| Crystal | Symmetry | System | Theory | Calculated bandgap energy [eV] | measured |
|---|---|---|---|---|---|
| Sr3TaN3 | Cmcm, no. 63 | - | HSE06 | 1.69 | - |
| SrCu4Ge3 | P4/mmm, no. 123 | - | HSE06 | 0.00 | - |
| rubidium hexafluorouranate(IV) | P-62m, no. 189 | - | r2SCAN | 1.01 | - |
| GaPbBi2 | Fm-3m, no. 225 | - | LDA (VWN) | 0.00 | - |
| Y4FeRuCo2 | Pm, no. 6 | - | HSE06 | 0.00 | - |
| RuAg2Cu3 | P3m1, no. 156 | +2.4% biaxial strain in the (0001) plane, other dimensions held | r2SCAN | 0.00 | - |
| Cs2HgSe2 | C2/m, no. 12 | +1.2% biaxial strain in the (001) plane | HSEsol | 2.48 | unstrained Cs2HgSe2 (Pbam): band gap 2.9 eV (powder, diffuse reflectance) |
| Sc5Ag4Si | P4/mmm, no. 123 | - | HSE06 | 0.00 | - |
| CsPdO6Br | P312, no. 149 | on the lattice of CsPdO6I | HSE06 | 2.68 | - |
| IrRu7 | Fm-3m | - | HSE06 | 0.00 | - |
| Zr2VNi3 | R-3m | - | r2SCAN | 0.00 | - |
| Hf3B2N | P-3m1, no. 164 | -1.2% uniaxial strain along [0001] | AM05 | 0.00 | - |
| TaPt3 | Fm-3m, no. 225 | on the lattice of TaCu3 | HISS | 0.00 | - |
| C2H9N4O4P | Cc | at 2 GPa | HSE06+D3 | 6.48 | - |
| Pt5S3Se6Te | P3m1 | +2.25% biaxial strain in the (0001) plane, other dimensions held | HSE06+D3(BJ) | 0.00 | - |
| Sn2CuTe2F2 | P-4m2 | - | HSE06 | 0.00 | - |